Simulation summary

At the PBEsol level, Al3In2Sc3N8 [C2/m] (C2/m ordered phase, 67% dissimilar pairs) shows a mean atomic volume of 11 Å³ per atom.
At the PBE level, Mn2LiNaS4 [Pmm2] (+1% equibiaxial strain in (001)) (remark: not the ground state) shows a cell length a of 3.514 Å, a b-axis lattice constant of 5.347 Å, a c lattice constant of 7.594 Å, a ρ of 3.119 g/cm3, a nearest-neighbor distance averaged over all atoms of 2.467 Å and a shortest Na–neighbor distance in the first coordination shell of 2.689 Å.
According to r²SCANh, zinc-blende BeSe [F-43m] (+3% shear strain between [110] and [001]) has a calculated lowest direct bandgap of 5.480 eV. In experiments on unstrained BeSe (zincblende, F-43m), the smallest direct gap is 5.5 eV (direct gap at zone centre).
At the PBE+D3(BJ) level, CrVS4 [P-6m2] (+4.5% shear strain between [11-20] and [0001]) shows an average DOS within approximately ±0.2 eV of the Fermi level of 0.361 states/eV per atom, a spin polarization around the Fermi energy of -22.60 %, a maximum local spin moment of 0.566 Bohr magnetons, an E(ε) − E(0) of 1.653 meV atom⁻¹ and a shear stress σ_s of 0.661 GPa.
At the PBE level, cubic potassium antimonide [Fm-3m] (at p = 3 GPa) (remark: doubtful) shows a m_h* (harmonic average over directions) of 0.903 mₑ.
According to PBEsol, D022 tantalum trialuminide has a mean atomic volume of 16 Å³ per atom. In the lab, it shows a volume of 15.75 Å³/atom (293 K, diffraction).
According to PET-OMat-S (machine-learned potential), Al3PAs2 [P3m1] has an E_f of -0.5 eV/atom.
At the r2SCAN level, MgCu2-type Al2Sr shows a ρ of 3.332 g/cm3, a nearest-neighbor distance averaged over all atoms of 3.090 Å, a cell length a of 8.265 Å and an average distance from the Sr site to its 16 nearest neighbors of 3.464 Å. When it is measured, a = 8.325 Å. When Al2Sr (orthorhombic, Imma) is measured, the density is 3.12 g/cm³.
At the PBEsol level, Cu2ZnSnS4 [I-4] (+2% biaxial strain in the (001) plane, other dimensions held) shows a nearest-neighbor distance averaged over all atoms of 2.338 Å, a shortest Cu–neighbor distance in the first coordination shell of 2.312 Å and a maximum distance from Cu to its first-shell neighbors of 2.316 Å.
According to PBE, AlGaN2 [Pmc21] has a calculated lowest direct bandgap of 3.220 eV.
At the PBEsol level, Cd3PbS2Se2 [Cm] (-2% equibiaxial strain in (100)) shows a mean atomic volume of 28 Å³ per atom.
According to LDA, VMoS4 [P-6m2] (at p = 1 GPa) has an average DOS within approximately ±0.2 eV of the Fermi level of 0.503 states/eV per atom and a maximum local spin moment of 0.000 Bohr magnetons.
At the PBE level, zinc-blende ZnS shows a bulk modulus of 68 GPa. When it is measured, the bulk modulus is 77.6 GPa (zincblende).
At the PET-OMat-S (machine-learned potential) level, a 2D slab of GeBi2Te4 shows a softest optical mode frequency at q = 0 (negative if unstable) of 21.26 cm-1.
At the rSCAN level, SnSi3Ge4 [P3m1] (remark: doubtful: it includes the strain energy of another functional's geometry) shows an E_f of 0.1 eV/atom.
According to PET-OMat-S (machine-learned potential), GaInN2 [R3m] (-0.5% [0001] uniaxial strain) has a mean atomic volume of 14 Å³ per atom.
At the PBEsol level, NaAuRe2O8 [I-4] (remark: doubtful) shows a m_h* (harmonic average over directions) of 3.966 mₑ.
At the PBEsol level, WSO6 [I4/mmm] (at p = 7.5 GPa) shows a mean atomic volume of 11 Å³ per atom.
According to PET-OMat-S (machine-learned potential), Sc5In3N8 [Pmm2] has a bulk modulus of 180 GPa.
According to PBE, Ge2ZrTiO6 [P4/mmm] (at 6 GPa) has a relative volume change of -3.352 %.
According to PET-OMAD-S (machine-learned potential), TaScPb2S6 [C2/m] has a mean atomic volume of 22 Å³ per atom.
According to PBE, Mg4Sn2SiGeO12 [R3] has a ρ of 5.009 g/cm3, a nearest-neighbor distance averaged over all atoms of 1.935 Å, a cell length a of 5.137 Å, a c lattice constant of 27.30 Å and an average distance from the Mg site to its 3 nearest neighbors of 2.043 Å.
According to RPBE, Ba3Zr3Sn2C2 [P-4m2] has an average DOS within approximately ±0.2 eV of the Fermi level of 0.728 states/eV per atom.
At the PET-OMat-S (machine-learned potential) level, PbSi4C5 [R3m] (-3.6% biaxial strain in the (0001) plane) shows an E(ε) − E(0) of 43.85 meV atom⁻¹ and an average of the two in-plane principal stresses (tension taken as positive) of -17.69 GPa.
At the LDA level, Ge3C [R3m] (remark: without LO-TO splitting) shows a highest Γ-point phonon frequency of 635 cm-1.
At the PBEsol level, AlGaPAs [Pmc21] (at 0.5 GPa) (remark: without LO-TO splitting) shows a highest Γ-point phonon frequency of 433 cm-1.
At the PBEsol level, Mg2Zn2S3Se [P3m1] (on the lattice of Cd2Zn2S3Se) shows a bulk modulus of 52 GPa.
According to r²SCANh, ScInCu2O4 [P-3m1] has a calculated energy band gap of 1.6 eV.
At the PBE+D3(BJ) level, GeSi4C7 [P-6] (+0.75% shear strain between [11-20] and [1-100]) shows a calculated energy band gap of 0.3 eV.
At the PBE0 level, Ge5Sn3 [P3m1] (-1.2% [0001] uniaxial strain) (remark: doubtful: the step to a band edge, which was taken from another method's bands, may not hold here) shows a calculated energy band gap of 0.2 eV.
At the LDA level, Ca4AsBiO [I4mm] shows an effective mass of electrons of 0.21 mₑ.
At the PBE level, ScAlSi2O7 [C2] shows a calculated energy band gap of 4.8 eV.